DFT results

LDA run on orthorhombic CsAlH4 finished: me* = 1.03 m_0
r2SCAN run on CuAu-ordered In0.5Ga0.5P (P-4m2) finished: volume = 23 A^3/atom
MACE-MPA-0 (machine-learned potential) run on AuMn2CoO4 (Pmmm) finished: compression modulus = 140 GPa
PBE run on trigonal ordered Si0.25Ge0.75 (P3m1), biaxially strained by +3% in the (0001) plane finished: total energy per atom referenced to zero strain = 19.79 meV/atom, average in-plane normal stress (+ tensile, − compressive) = 4.352 GPa
PBEsol run on hexagonal Zr3Co3Ge2Si (P-6) finished: volume = 15 A^3/atom
r²SCAN+D3(BJ) run on trigonal In2Ga2Se3Te (P3m1), [1-100]–[0001] shear strain: +1.5% finished: total energy per atom referenced to zero strain = 0.187 meV/atom, σ_shear = 0.134 GPa
MACE-MPA-0 (machine-learned potential) run on InGaPAs (P3m1) finished: lowest optical phonon frequency at Γ (imaginary shown as negative) = 59.07 cm⁻¹
HSE06 run on trigonal WMoS3Se (P3m1) finished: calculated E_gap = 0.9 eV
PBEsol run on In3AlGa2N6 (P31m), -1.5% uniaxial strain along [0001] finished: me* = 0.10 m_0
MACE-MPA-0 (machine-learned potential) run on tetragonal ordered Ge2.5Si0.5N4 (I-4) finished: ΔHf = -0.2 eV/atom
PBE run on hexagonal HfNbCN (P-6m2) finished: density of states within about 0.2 eV of the Fermi energy = 0.383 states/eV per atom, mean Fermi velocity ⟨vF⟩ = 6.045 10⁵ m/s
PBE run on Ni3Ru2Al3 (Pmm2) finished: ΔHf = -0.4 eV/atom
LDA run on hexagonal TlScS2 (P6_3/mmc), biaxially strained by -1% in the (0001) plane finished: volume = 21 A^3/atom
PBEsol run on monoclinic ordered Ge0.8Sn0.2 (C2/m) finished: theoretical density = 5.413 g/cm³, mean nearest-neighbour distance = 2.494 Å, cell parameter a = 13.73 Å, length of lattice vector b = 4.139 Å, cell parameter along the c axis = 10.13 Å, angle between the a and c axes of the conventional cell = 119.3 degrees
PBE run on Tb2FeSi2 (C2/m) finished: cell parameter a = 10.59 Å, length of lattice vector b = 4.143 Å, cell parameter along the c axis = 10.02 Å, angle between the a and c axes of the conventional cell = 119.6 degrees; vs experiment: a = 10.566, b = 4.152, c = 10.015 Å (X-ray diffraction, on the paper's own axes)
AM05 run on cubic BaCaFeNbO6 (F-43m), in the unit cell of SrCaFeNbO6 finished: net magnetization = 0.5 μB per atom
PET-MAD-S 1.6 (machine-learned potential) run on RuSi2 (Fm-3m), on the lattice of CoSi2 (remark: without LO-TO splitting) finished: top zone-centre optical mode = 402 cm⁻¹
PET-OMat-S (machine-learned potential) run on Zr3VC4 (Pm-3m), on the lattice of Zr3TaC4 finished: speed of sound (longitudinal, polycrystalline) = 7.985 km s⁻¹, isotropic aggregate VS = 4.873 km s⁻¹, Debye temperature from elastic constants = 690.2 K
PBEsol run on orthorhombic MoFe2B4 (Immm), +1.5% axial strain along [001] at fixed cross-section finished: net magnetization = 0.2 μB per atom
PBEsol run on hcp Mg, biaxially strained by -2% in the (0001) plane finished: perpendicular strain ε⊥ along the (0001) normal = 1.183 %
PBEsol run on tetragonal LaC2 (I4/mmm) finished: theoretical density = 5.476 g/cm³, mean nearest-neighbour distance = 1.736 Å, cell parameter a = 3.890 Å, cell parameter along the c axis = 6.528 Å, average nearest-neighbor distance at the 10-coordinate La site = 2.784 Å; vs experiment: density 5.29 g/cm³ (tetragonal, 298 K), a = 3.94, c = 6.572 Å (body-centred tetragonal)
PBE run on cubic Mn2Ta2O7 (Fd-3m), (001) biaxial strain, ε∥ = +1.6%, ε⊥ = 0 (remark: not the ground state) finished: hole effective mass (harmonic mean over directions) = 1.979 m_0, highest spin magnetic moment among all atomic sites = 4.559 μ_B, total energy per atom referenced to zero strain = 6.292 meV/atom, average in-plane normal stress (+ tensile, − compressive) = 5.277 GPa
PBEsol run on ordered In0.5Ga0.5Se, isolated sheet (remark: doubtful) finished: ionization potential = 5.9 eV
MACE-MPA-0 (machine-learned potential) run on orthorhombic AuAg2Sn3 (Fmm2) finished: ΔHf = 0.0 eV/atom